B1 chromium nitride by r2SCAN+U -> average volume per atom 9 Å³/atom; vs experiment: volume = 8.92 Å³/atom (diffraction)
hexagonal ZrMoN$_2$ (space group P6$_3$/mmc, No. 194), without spin polarization by DFT-r2SCAN -> E$_f$ -1.0 eV atom⁻¹
tetragonal MgPd$_6$Sn (space group P4/mmm, No. 123) by DFT-r2SCAN -> calculated E$_g$ 0.0 eV
monoclinic Ba$_2$Fe$_2$Ge$_2$N (space group C2/m, No. 12) by DFT-r2SCAN -> E$_f$ -0.5 eV atom⁻¹
ScMg5 (space group P-62m) by DFT-r2SCAN -> E$_f$ 0.0 eV atom⁻¹
orthorhombic TiV$_2$N$_3$ (space group Immm, No. 71) by DFT-r2SCAN -> ρ$_{calc}$ 5.77 g/cm³, E$_{coh}$ 6.23 eV atom⁻¹, DOS at E$_F$ 0.331 per eV per atom
tetragonal AgIn$_3$P$_2$Te$_2$ (space group P$\bar{4}$m2, No. 115), cadmium in an interstitial position by r2SCAN+rVV10 (remark: with one Ag atom pushed out of its site) -> excess volume of the cell with one added Cd atom over the pristine cell 29.0 Å3
antifluorite Rb2O (space group Fm-3m) by DFT-HSE06 -> E$_f$ -0.9 eV atom⁻¹; vs experiment: formation enthalpy = -339 kJ/mol (298 K)